DFT results

Q: What does PBEsol give for defect chalcopyrite CdGa2S4 (I-4) (at 6 GPa)?
A: The volume is 19.8 Å³/atom.
In experiments on CdGa2S4 (I-4) at ambient pressure, the volume is 22.37 Å³/atom (diffraction).

Task: estimate the GFN1-xTB (tight binding) result for zincblende AlAs (F$\bar{4}$3m) (under an applied pressure of 6 GPa).
Answer: volume 20.2 Å³/atom
Experiment gives AlAs (F-43m) at ambient pressure a volume of 22.67 Å³/atom (diffraction).

Task: estimate the PBE result for BSb (F-43m).
Answer: volume 18.6 Å³/atom

Task: estimate the PBEsol result for Ta$_3$MoC$_2$ (P3m1).
Answer: volume 13.3 Å³/atom

Q: What does PET-OMat-S (machine-learned potential) give for TiGeSi (Fdd2)?
A: The volume is 15.2 Å³/atom.

Q: What does PET-OMAD-S (machine-learned potential) give for KZnP (P6$_3$/mmc)?
A: The volume is 23.7 Å³/atom.
Measurements on it find a volume of 24.48 Å³/atom (diffraction).

Task: estimate the GFN1-xTB (tight binding) result for zincblende GaAs (under an applied pressure of 8 GPa).
Answer: volume 21.6 Å³/atom
Experiment gives GaAs (F-43m) at ambient pressure a volume of 22.59 Å³/atom (diffraction).

Q: What does r2SCAN give for Ba$_2$N (R$\bar{3}$m) (under an applied pressure of 1 GPa)?
A: The volume is 34.0 Å³/atom.
Experimentally, Ba2N (R-3m) at ambient pressure has a volume of 35.03 Å³/atom (293 K, diffraction).